Computed values

[r²SCAN+rVV10] CuVO3 in C2/c: calculated band gap = 0.71 eV
[r2SCAN meta-GGA] CuBSeS in Cc: density = 4.99 g/cm³, energy above competing phases = 35 meV/atom, cohesive energy = 4.20 eV/atom
[r²SCAN+rVV10] (1 1 1) CdAsP surface in C2 (remark: may be polar): surface energy = 0.72 J/m2
[r²SCAN+rVV10] La3GeI3 in I4132: energy of formation = -1.51 eV/atom
[HSE06 hybrid DFT] Cu5O2(AsO4)2 in P-1: energy of formation = -0.97 eV/atom
[r²SCAN+rVV10] Pb3AsI3 in P21/m: energy of formation = -0.52 eV/atom
[r²SCAN+rVV10] TaSe in R-3m: density = 10.27 g/cm³, energy above competing phases = 62 meV/atom, cohesive energy = 6.21 eV/atom, states at Fermi level = 0.34 per eV per atom
[r2SCAN meta-GGA] (11-20) Li6PdZn2 surface in R-3m: work function = 2.74 eV
[r²SCAN+rVV10] (1 1 2) MnFe2B4 surface in Immm: surface energy = 2.31 J/m2
[r²SCAN+rVV10] sodium hexafluorophosphate in Fm-3m: volume = 14.3 Å³/atom; vs measured: volume 13.79 Å³/atom (diffraction)
[r2SCAN meta-GGA] (0 0 1) Ba2MnO4 surface in Pnma: ionization energy = 2.25 eV
[r2SCAN meta-GGA] TiSe5 in Cmcm: density = 4.79 g/cm³, energy above competing phases = 6 meV/atom, cohesive energy = 3.53 eV/atom, states at Fermi level = 0.01 per eV per atom
[r²SCAN+rVV10] NaMn3S6 in P-3m1: volume = 17.9 Å³/atom
[r²SCAN+rVV10] Rb2Te5 in C2/m: shear modulus = 9 GPa, Young's modulus = 24 GPa
[r²SCAN+U+rVV10] α-CuV2O6 in P-1: density = 4.51 g/cm³, energy above competing phases = -18 meV/atom
[r2SCAN meta-GGA] ScHf5N6 in C2/m: shear modulus = 173.1 GPa, Young's modulus = 428 GPa
[r2SCAN meta-GGA] silver tetrathiophosphate in I-42m: energy of formation = -0.25 eV/atom
[r2SCAN meta-GGA] Tc2Si in I4/mmm: shear modulus = 151 GPa, Young's modulus = 387 GPa
[HSE06 hybrid DFT] CuMg2InS4 in I-42m: calculated least direct gap = 2.41 eV
[HSE06 hybrid DFT] Sr5Bi2O2 in P4/mmm: bulk modulus in HSE06 = 45.1 GPa, shear modulus in HSE06 = 26 GPa, Young's modulus in HSE06 = 66 GPa
[HSE06+D3] ordered HgTe0.8S0.2 in R3m: energy of formation = -0.18 eV/atom
[r2SCAN meta-GGA] (01-11) ScAsO3 surface in R3m: surface energy = 0.94 J/m2
[r2SCAN meta-GGA] In4GeSb2Te in I-42m, (101) surface: surface energy = 0.51 J/m2
[HSE06 hybrid DFT] zincblende aluminum arsenide in F-43m: calculated least direct gap = 2.93 eV; vs measured: smallest direct gap 3.0 eV (zincblende)